With PET-MAD-S 1.6 (machine-learned potential), we obtain for Sc5GaN6 (space group C2/m) (+3% biaxial strain in the (001) plane) a volume per atom of 11.6 Å³/atom.
With r²SCAN, we obtain for Y2Hf3ZrRh6 (space group I4mm, tetragonal) a volume per atom of 18.3 Å³/atom.
Calculations on MnAu9Co2 (space group P4/mmm) with PET-OMat-S (machine-learned potential) yield a volume per atom of 16.8 Å³/atom.
Calculations on C17H15NO4 (space group P1, triclinic) with rVV10 (remark: doubtful: the cell isn't fully relaxed) yield a volume per atom of 9.2 Å³/atom. Measurements on it find a volume of 10.02 Å³/atom (293 K, diffraction).
Calculations on Pd2Pb3 (space group P63/mmc) with HSE yield a volume per atom of 24.0 Å³/atom.
Calculations on YVNO (space group P4/mmm, tetragonal) with r²SCAN yield a volume per atom of 12.4 Å³/atom.
With r²SCAN, we obtain for In2CoNiSn2 (space group R3m, rhombohedral) ((11-20) biaxial strain, ε = +0.8%) a volume per atom of 19.6 Å³/atom.
With r2SCAN+D3(BJ), we obtain for Sc2Te2S (space group R-3m, rhombohedral) a volume per atom of 25.9 Å³/atom.
Calculations on NbIr2Rh (space group Cmcm, orthorhombic) with MACE-MPA-0 (machine-learned potential) yield a volume per atom of 15.0 Å³/atom.
With N12, we obtain for Zn5Ir6Al (space group Immm, orthorhombic) a volume per atom of 13.5 Å³/atom.
Calculations on ScPt2Ni (space group I4/mmm, tetragonal) with HISS (remark: doubtful) yield a volume per atom of 15.2 Å³/atom.
Calculations on Ir5Al (space group P4/mmm) with PET-OMat-S (machine-learned potential) yield a volume per atom of 14.9 Å³/atom.